Within HSE06, perovskite erbium ferrite (remark: 4f levels left out) is found to have a calculated least direct gap of 3.64 eV. As measured, ErFeO3 (Pnma) has a band gap of 2.1 eV (nanostructure).
Within r2SCAN, a (100) slab of AgNb8Mo3O32 (space group P1) is found to have a surface energy of 0.4 J/m2.
wurtzite magnesium selenide (space group P6_3mc) was studied in HSE06, where its calculated least direct gap equals 3.69 eV and its calculated band gap with spin-orbit coupling equals 3.58 eV. When MgSe (zinc blende, F-43m) is measured, the band gap is 4.05 eV (300 K). When MgSe (zincblende, F-43m) is measured, the band gap is 4.0 eV.
Within r2SCAN, ZnTi3N (space group Cmcm) (remark: −1.17 eV on another face) is found to have an adsorption energy of H by r2SCAN of -0.804 eV.
Within r2SCAN, a (100) slab of GaPtZr4 (space group P4/mcc) is found to have a surface energy of 2.0 J/m2.
PtZr26P27 (space group Fm-3m) was studied in PBEsol, where its density equals 5.85 g/cm³, its energy above competing phases equals 84 meV/atom and its states at Fermi level equals 0.43 per eV per atom.
TaZr2Si2 (space group P4/mbm) was studied in r2SCAN, where its calculated band gap equals 0.0 eV.
Substitutional Al on the Si site (AlSi) in alpha-trisilicon tetranitride (space group P31c) was studied in r2SCAN, against HSE06's band edges, where its defect's acceptor level, above the valence-band top equals 1.12 eV, its defect's deepest level, from the nearer band edge equals 1.12 eV, its peak of the defect's emission equals 4.25 eV and its defect's classical barrier to capture equals 5.91 eV.
The (10-10) surface of Zr2GeTe (space group P63/mmc) was studied in r2SCAN, where its work function equals 4.0 eV.
Within r2SCAN, Ti3Ga3Al2 (space group Pmmm) is found to have a density of 5.42 g/cm³, an energy above competing phases of 27 meV/atom, a cohesive energy of 4.19 eV/atom and a states at Fermi level of 0.49 per eV per atom.
A (210) slab of spinel cobaltosic oxide was studied in r2SCAN, where its surface energy equals 2.4 J/m2.
Within r2SCAN, the (001) surface of Ta2Si (space group I4/mcm) is found to have a surface energy of 2.8 J/m2.
A (110) slab of FeMn3 (space group Immm) was studied in r2SCAN, where its surface energy equals 2.1 J/m2.
Within r2SCAN, a (010) slab of Au2AgPd8 (space group C2/m) is found to have a work function of 5.1 eV.
Fe8TaZr3 (space group P3m1) was studied in r2SCAN, where its bulk modulus equals 144 GPa.
Within r2SCAN+rVV10, Ag2Cs3F6 (space group C2/c) is found to have a shear modulus of 13 GPa and a Young's modulus of 36 GPa.